Calculated properties

AgHg$_{2}$GaSCl$_{3}$ in P$\bar{1}$; HSEsol; calculated smallest valence-to-conduction band separation at the same k-point: 1.92 eV; calculated E$_{gap}$ with SO coupling: 2.00 eV; density: 5.80 g/cm³; decomposition energy (negative if stable): 34 meV atom⁻¹
V$_{2}$Ir$_{2}$Ge$_{9}$ in Imm2; HSE; calculated smallest valence-to-conduction band separation at the same k-point: 0.93 eV; density: 7.30 g/cm³; decomposition energy (negative if stable): 103 meV atom⁻¹
PrCr$_{2}$Si$_{2}$C in P4/mmm; GGA-PBEsol; bulk modulus: 171 GPa
NaAu2Tl in P63/mmc; r²SCAN; ΔE$_{f}$: -0.20 eV per atom
TiC$_{2}$ in C2/c; r²SCAN; bulk modulus: 123 GPa
PtAu$_{3}$H in P3m1; r²SCAN; ΔE$_{f}$: 0.04 eV per atom
YSc$_{2}$Au$_{3}$Sb$_{4}$ in I$\bar{4}$2d, temperature: 600, bands: hse06, carriers: holes, doping: 19; AMSET without the carriers' screening of phonons (r2SCAN's bands fitted to HSE06's, with spin-orbit coupling); AMSET-calculated hole mobility μ$_{h}$ at 600 K: 18 cm2/V·s; AMSET-calculated p-type mobility at 600 K along the axis with the second-highest mobility: 18 cm2/V·s; POP share of the total hole scattering rate at 600 K (pure crystal): 85 %; polar optical phonon scattering rate of holes in the pure crystal at 600 K: 50.8 per ps; AMSET carrier mobility at a p-type doping level of 10¹⁹ cm⁻³ and T = 600 K: 16 cm2/V·s; AMSET-predicted p-type electrical conductivity at a carrier density of 10¹⁹ cm⁻³ and T = 600 K: 26 S/cm
SrPbSe$_{2}$ in I4$_{1}$/amd, carriers: both; HSE; HSE06 hole complexity factor: 13.3; assured hole Fermi surface complexity factor (HSE06): 13.3; HSE06 minimum direct VB1–VB2 splitting near the VBM: 0.02 eV; HSE06 mean effective mass m* of the heavier charge carrier: 0.29 m₀
(011) Si$_{2}$O$_{3}$Se surface in Ima2; r2SCAN+rVV10 (remark: may be polar); specific surface energy: 1.88 J/m2
Ag$_{3}$PbGe$_{2}$Si$_{2}$P$_{6}$ in Fmm2; Meep, on r2SCAN with the gap of HSE06; wire-grid PER at 365 nm: 65.3 dB; TM transmittance of the wire-grid polarizer at 365 nm: 58 %
CoNiP$_{4}$ in C2/m, spin polarisation off; r²SCAN; ΔE$_{f}$: -0.47 eV per atom
AgAl$_{3}$ in Pm$\bar{3}$m; r²SCAN; shear modulus G: 29 GPa; Young's modulus (Y): 80 GPa
SrNb$_{2}$O$_{6}$ in P2$_{1}$/c; r2SCANh; calculated smallest valence-to-conduction band separation at the same k-point: 4.39 eV; calculated E$_{gap}$ with SO coupling: 4.39 eV; density: 5.17 g/cm³; decomposition energy (negative if stable): -33 meV atom⁻¹; vs observed: band gap = 4.18 eV (powder, UV-vis diffuse reflectance absorption edge), density = 5.174 g/cm³ (from XRD lattice parameters)
InAlSiO$_{4}$ in R3c, temperature: 300; Boltzmann equation in PET-MAD, on a structure that the potential relaxed and DFT didn't; wave-like tunneling fraction of κ$_{L}$ at 300 K from the Boltzmann transport equation with a machine learning potential: 24.14 %; MLIP-BTE ratio of four-phonon to total scattering for heat-conducting modes at T = 300 K: 13.2 %; Λ$_{50}$ at 300 K (phonon BTE, MLIP): 25.0 nm; 300 K lattice thermal conductivity (LTC) along a from the Peierls–Boltzmann equation using a machine-learned potential: 1.86 W/mK; bb component of the lattice thermal conductivity tensor at 300 K (BTE with MLIP force constants): 1.86 W/mK; phonon thermal conductivity along the c axis at 300 K from the BTE with an ML potential: 1.98 W/mK
Th$_{2}$CN in R$\bar{3}$m; GGA-PBEsol; logarithmic average frequency of the Eliashberg function α²F(ω) with spin-orbit effects: 26.7 meV; intrinsic London penetration depth including spin-orbit interaction: 57 nm; coherence length ξ of the defect-free superconductor with spin-orbit interaction: 22 nm; superconducting gap variation over the Fermi surface with SOC: 12 %; λ⟨ω²⟩ with SOC: 911 meV²
(112) Zr$_{2}$OsIrSb$_{2}$ surface in P$\bar{4}$m2; r²SCAN; workfunction: 3.97 eV
HfN in P63/mmc, wavelength: 1000, thickness: 10; r²SCAN; minimum principal-axis plasma energy ħω_p,min: 2.10 eV; ω$_{p}$,mid/ω$_{p}$,max (principal values): 0.64; width of the transparency window above the lowest plasmon: 0.00 eV; reflectance at 1000 nm: 57 %; localised surface plasmon Q factor (−ε$_{1}$/ε$_{2}$) for 1000 nm light: 0.00; L* value: 85
Na$_{10}$Cu$_{5}$Ti$_{4}$GeO$_{20}$ in C2/m; derived from displacements and Berry phases for the dielectric response (r2SCAN+U); lowest polar phonon frequency: 125 cm-1
Hf$_{6}$TaN$_{8}$ in Fm$\bar{3}$m; anisotropic Eliashberg theory in r2SCAN; anisotropic Migdal–Eliashberg critical temperature T$_{c}$ calculated with r²SCAN: 11.0 K
Ti$_{4}$N$_{3}$ in Pm$\bar{3}$m; r²SCAN; density: 5.17 g/cm³; decomposition energy (negative if stable): 108 meV atom⁻¹; atomization energy per atom: 6.39 eV per atom; density of states at the Fermi level: 0.61 per eV per atom
DyNiSi in Pnma; r²SCAN; electrical resistivity of a square nanowire 8 nm wide at 300 K (r2SCAN): 40.7 uOhm cm
TaVCS$_{2}$ in Pnma; r2SCAN, from the Fermi surface; ⟨ħω_p⟩: 1.87 eV
HfZrCu$_{2}$ in P1; r²SCAN; shear modulus G: 43 GPa; Young's modulus (Y): 116 GPa
Pt$_{7}$VO$_{16}$ in C2/m, gap: HSE06, wavelength: 365, period: 100, width: 30, height: 150; Meep, on r2SCAN+U with the gap of HSE06; wire-grid PER at 365 nm: 14.6 dB; TM transmittance of the wire-grid polarizer at 365 nm: 74 %
InGaO$_{3}$ in R$\bar{3}$, carriers: electrons; a thermal average over PBEsol's bands (fitted to HSE06's); HSE06 conductivity effective mass of electrons: 0.236 m₀
Bi$_{2}$OS$_{2}$ in P4/nmm, carriers: holes; PBEsol, with HSE06's band energies; mobility of holes along the most favourable axis, computed using full matrix elements: 220 cm2/V·s; μ$_{p}$ in the basal plane of a uniaxial (tetragonal, trigonal or hexagonal) crystal: 220 cm2/V·s; μ$_{h}$ along c (tetragonal, trigonal or hexagonal): 5 cm2/V·s; μ$_{W}$ for holes: 260 cm2/V·s; momentum relaxation time τ$_{m}$ for holes: 22 fs; p-type Seebeck coefficient magnitude predicted by that model for 10¹⁸ carriers/cm³: 470 μV K⁻¹
AlN in I$\bar{4}$3d; HSE; calculated smallest valence-to-conduction band separation at the same k-point: 3.96 eV; vs observed: AlN (F-43m): smallest direct gap = 5.93 eV (film, spectroscopic ellipsometry)
W3C in R-3c, (0001) surface; r²SCAN; specific surface energy: 3.15 J/m2
Nb$_{4}$PTe$_{4}$ in Pbam; r2SCAN+rVV10; spin polarization of the current (negative for minority spin): 0.00 %; rms group velocity of electrons at the Fermi energy: 2.71 10⁵ m/s; minimum plasma frequency over all directions: 0.62 eV; resistivity–MFP product: 78.0 10⁻¹⁶ Ω m²; best-axis ρλ product: 38.7 10⁻¹⁶ Ω m²; ρ × λ (worst-case axis): 206.8 10⁻¹⁶ Ω m²
SrThAsP in F-43m, temperature: 300, grain: 50; r2SCAN+rVV10; c-axis lattice thermal conductivity at 300 K from the Boltzmann transport equation with r2SCAN: 6.36 W/mK; lattice thermal conductivity relative to bulk for a grain size of 50 nm at 300 K (dispersion-corrected r2SCAN): 35 %
Sr$_{2}$Pb in Pnma; HSE; calculated band-gap energy: 0.25 eV
Pb$_{2}$SnTa$_{4}$O$_{13}$ in Cm; GGA-PBEsol; bulk modulus: 116 GPa